Ga2SeS in #186, +2% uniaxial deformation along [1-100] by mBJ -> mean electron mass 0.53 electron masses
MnTe2 in P63/mmc by revPBE -> density of states within about 0.2 eV of the Fermi level 0.373 states/eV per atom, spin polarisation near the Fermi level 62.29 %, largest spin moment on one atom 3.625 μB [experiment: MnTe2 (cubic, Pa-3): ordered moment = 5 μB (for Mn, 4.2 K)]
rhodium cobalt arsenide RhCoAs in #62, +1.2% uniaxial deformation along [010] by DFT-PBE -> volume 13.2 Å³ per atom [experiment: unstrained RhCoAs (Pnma): volume = 12.99 Å³/atom (diffraction)]
AlB3N3As in Pmm2, on the lattice of AlB3N3P by PBE+D3(BJ) -> theoretical band gap 0.62 eV
barium hafnium titanium selenide Ba2HfTiSe6 in #25 by PW91 (remark: doubtful: it includes the strain energy of another functional's geometry) -> energy of formation -1.63 eV per atom
indium aluminum tin oxide InAlSn2O6 in #146 by MACE-MPA-0 (machine-learned potential) -> elastic constant C44 48.15 GPa, Poisson's ratio (Hill average) 0.348, longitudinal speed of sound in a polycrystal 5.714 km/s, transverse speed of sound in a polycrystal 2.760 km/s, elastic Debye temperature 395.3 K
L12 FeNi3, +1% uniaxial deformation along [001] by DFT-PBEsol -> density of states at the Fermi level 0.765 states/eV per atom, spin polarisation near the Fermi level -60.54 %, largest spin moment on one atom 2.866 μB, energy relative to the unstrained cell 0.616 meV/atom, uniaxial stress, positive in tension 1.926 GPa [experiment: unstrained Fe0.25Ni0.75 (Pm-3m): ordered moment = 3.1 μB (single crystal, for Fe, 300 K, atomically ordered, neutron scattering)]
niobium antimonide NbSb2 in #12, -1.2% equibiaxial strain in (010) by SCAN -> theoretical band gap 0.00 eV
Ga3AlN3Sb in P3m1 by DFT-PBEsol (remark: without LO-TO splitting) -> top optical phonon 711 cm⁻¹
intermetallic Ba3LaPb2 in #71 by MACE-MPA-0 (machine-learned potential) -> volume 43.9 Å³ per atom
AlBNAs in #187 by PBE+D3(BJ) -> hole mass (harmonic mean over directions) 0.157 m_e
MgSbBiS in #129, under an applied pressure of 3 GPa by DFT-r2SCAN -> volume 24.4 Å³ per atom
indium aluminum nitride In3Al5N8 in #156, +4.5% uniaxial deformation along [0001] by PET-OMAD-S (machine-learned potential) -> volume 12.6 Å³ per atom
Sc2PCl2Br in P2/m by PBE+D3(BJ) -> energy of formation -1.56 eV per atom
Sn4SeTe7 in #6, with the lattice vectors of W4SeTe7 by PBE+D3(BJ) -> density of states within about 0.4 eV of the Fermi level 0.418 states/eV per atom
spinel ZnCo2S4, +1% uniaxial deformation along [001] by PET-MAD-S 1.6+D3(BJ) (machine-learned potential) -> energy relative to the unstrained cell 0.609 meV/atom, uniaxial stress, positive in tension 1.276 GPa
anti-NiAs-type NbN by DFT-PBE -> density of states within about 0.4 eV of the Fermi level 0.316 states/eV per atom
B2NP in #187 by rev-vdW-DF2 -> energy of formation 0.11 eV per atom
scandium indium aluminum nitride Sc2In3Al2N7 in #160, +0.5% uniaxial deformation along [0001] by DFT-r2SCAN -> mean transverse strain -0.089 %
molybdenum selenide MoSe2, 2D slab by SCAN -> ionization potential 5.55 eV
Mn2Hg2S3Se in #160 by DFT-PBE (remark: not the ground state; doubtful) -> density of states within about 0.2 eV of the Fermi level 0.043 states/eV per atom, spin polarisation near the Fermi level 39.17 %
CsNaH2O2 in #6 by DFT-PBEsol -> energy of formation -1.30 eV per atom
NbAu2 in P6/mmm, at 3 GPa by WC (remark: doubtful) -> mean Fermi velocity 6.341 10⁵ m/s
C15 ScIr2, -0.8% equibiaxial strain in (110) by DFT-PBE -> theoretical band gap 0.00 eV [experiment: unstrained ScIr2 (C15, Fd-3m): band gap = 0 eV (a metal, no gap)]
ZB InP by DFT-PBE -> theoretical smallest direct gap 0.465 eV [experiment: band gap = 1.34 eV (298 K)]
K4ZnPAs in #160 by DFT (LDA) -> energy of formation -0.44 eV per atom
zirconium titanium nitride Zr5TiN6 in #12, +3% uniaxial deformation along [001] by DFT-PBEsol -> longest distance from N to its first shell of neighbours 2.347 Å, mean transverse strain -0.782 %
Bi5SbTe6 in #156 by PBE+D3(BJ) -> energy of formation -0.19 eV per atom
Ge3Si3N8 in #6, -1% equibiaxial strain in (010) by DFT-PBEsol -> lattice constant a 7.740 Å, lattice constant b 3.008 Å, lattice constant c 7.750 Å, density 4.384 g/cm³, mean distance to the nearest neighbour 1.754 Å, shortest distance from N to its first shell of neighbours 1.719 Å
intermetallic PdFeCoNi in #47 by DFT-PBE -> density of states within about 0.2 eV of the Fermi level 0.725 states/eV per atom, mean Fermi velocity 3.419 10⁵ m/s, spin polarisation near the Fermi level -60.05 %, largest spin moment on one atom 2.924 μB
Pt3TeS2Se3, 2D slab, both in-plane lattice constants changed by +1% by DFT (LDA) -> ionization potential 5.88 eV
WMoS4, sheet by PW91 -> theoretical smallest direct gap 1.712 eV